We ran DFT (PBE) on the (001) surface of ZrGe2 (space group Cmcm) (9.4 Å film) and found that its computed band-gap energy is 0.0 eV. As measured, bulk ZrGe2 (oC12 (ZrSi2), Cmcm) has a band gap of 0 eV (a metal, no gap).
When GaAlO3 (space group R3c) is calculated with PBE+D3(BJ), the computed band-gap energy is 4.2 eV. Experimentally, GaAlO3 (alloy, R-3c) has a band gap of 6.45 eV (film, XPS energy-loss onset).
We ran DFT (PBE) on the B1 zirconium mononitride(110) surface (film 9.8 angstroms in thickness) and found that its mean NN distance is 2.219 angstrom, its distance between the top and bottom atomic planes of the slab is 7.957 angstrom and its minimum nearest-neighbour distance is 2.179 angstrom.
We ran hybrid DFT (HSE06) on Cu2Bi2Al2S3Cl8 (space group P63/m, no. 176) and found that its computed band-gap energy is 2.2 eV.
When a neutral Te(i) center in WTaSe3Te (space group P3m1, no. 156) (24-atom simulation cell) is calculated with DFT (LDA), the DOS within ~0.4 eV of EF is 0.297 states/eV per atom.
We ran DFT (LDA) on a neutral V(Cd) center (next to 1 S and 3 Se) in MgCd3S3Se (space group R3m, no. 160) (32-atom simulation cell) (remark: doubtful) and found that its net μ_spin per cell is 0.251 Bohr magnetons and its largest local spin magnetic moment μ_spin is 0.104 Bohr magnetons.
We ran DFT (LDA) on a neutral V(Te) center (site 2 of 5) in Cd4ZnTe5 (space group Cm, no. 8) (relative to the pure elements, supercell of 30 atoms) (remark: doubtful: it includes the strain energy of another functional's geometry) and found that its formation energy E_f is 3.2 eV.
When a neutral V(Se) center (site 2 of 3) in Zn2SSe (space group P3m1, no. 156) (relative to the pure elements, supercell of 36 atoms) is calculated with PET-OMAD-S (machine-learned potential), the formation energy E_f is 3.4 eV.
We ran DFT (PBE) on the (10-10) surface of TiCrP (space group P-62m) (16.6 Å film) (remark: doubtful) and found that its mean NN distance is 2.397 angstrom, its distance between the top and bottom atomic planes of the slab is 15.26 angstrom and its minimum nearest-neighbour distance is 2.275 angstrom.
When L10 PdAu is calculated with DFT (PBE), the free-carrier plasma energy averaged over all directions is 6.186 eV, the basal-plane Drude plasma energy ħω_p is 6.364 eV, the bare c-axis plasma frequency ωp,c is 5.815 eV, the direction-averaged ρλ is 9.769 10⁻¹⁶ Ω m², the resistivity–mean free path product in the basal plane is 8.739 10⁻¹⁶ Ω m² and the ρλ product along [001] is 12.78 10⁻¹⁶ Ω m².
When the Zn4Se2TeS(100) surface (space group I-42m, no. 121) (film 11.4 angstroms in thickness) is calculated with DFT (r2SCAN), the mean NN distance is 2.349 angstrom, the distance between the top and bottom atomic planes of the slab is 9.261 angstrom and the minimum nearest-neighbour distance is 2.191 angstrom.
We ran DFT (PBEsol) on the (11-20) surface of In2GaAlN4 (space group R3m) (5.0 Å film) and found that its mean NN distance is 1.936 angstrom, its distance between the top and bottom atomic planes of the slab is 3.751 angstrom and its minimum nearest-neighbour distance is 1.799 angstrom.
We ran DFT (PBEsol) on the CoNi2Cu3(110) surface (space group Pmmm, no. 47) (film 4.1 angstroms in thickness) and found that its DOS within ~0.2 eV of EF is 0.950 states/eV per atom, its spin polarization near the Fermi level is -62.89 % and its largest local spin magnetic moment μ_spin is 1.844 Bohr magnetons.
We ran DFT (PBEsol) on the scheelite zirconium germanate(001) surface (film 10.5 angstroms in thickness) and found that its mean NN distance is 1.835 angstrom, its distance between the top and bottom atomic planes of the slab is 9.691 angstrom and its minimum nearest-neighbour distance is 1.780 angstrom.
When the (001) surface of manganese diselenide (MnSe2) (space group Pa-3, no. 205) (film 8.7 angstroms in thickness) is calculated with DFT (LDA) (remark: not the ground state), the E_vac − EF is 4.9 eV.
We ran PBE+D3(BJ) on a nanosheet of Bi2Te3-type diindium tritelluride (1 monolayer) and found that its energy of cleavage is 0.5 J/m².
When Y2Sc3N5 (space group C2/m) is calculated with DFT (PBEsol), the average volume per atom is 12 A^3/atom.
We ran DFT (LDA) on a nanosheet of HfSSe (space group Cm, no. 8) (1 monolayer) (remark: doubtful: it includes the strain energy of another functional's geometry) and found that its E_form is -1.5 eV per atom.
We ran DFT (PBEsol) on the Nb2CrMnP2(100) surface (space group Pmn21, no. 31) (film 5.3 angstroms in thickness) and found that its E_vac − EF is 4.3 eV.
We ran hybrid DFT (HSE06) on a nanosheet of ZrTiN2I2 (space group Pmm2, no. 25) (2-layer stack) (remark: doubtful) and found that its ionization potential is 5.7 eV.
We ran SevenNet-0 (machine-learned potential) on Re2RuPtSi2 (space group Pmn21, no. 31) and found that its lowest ω_opt(Γ) (< 0 if imaginary) is 43.11 cm⁻¹.
When the (100) surface of Ga2AlAsSb2 (space group I-4m2) (10.7 Å film) is calculated with SevenNet-0 (machine-learned potential), the surface energy per unit area is 0.0 J/m².
When a B(C) center in carbon (C) (space group I41/amd, no. 141) (doped with 6.25% boron and biaxially strained by -1% in the (001) plane) is calculated with DFT (PBE), the computed largest Eg near the Fermi energy is 3.375 eV and the computed HOMO-LUMO gap is 0.000 eV. In the lab, undoped C (phase not stated) shows a band gap of 5.47 eV (indirect).
We ran DFT (r2SCAN) on the scheelite-type yttrium orthovanadate(001) surface (space group I41/a, no. 88) (film 5.6 angstroms in thickness) and found that its ionization potential is 7.6 eV.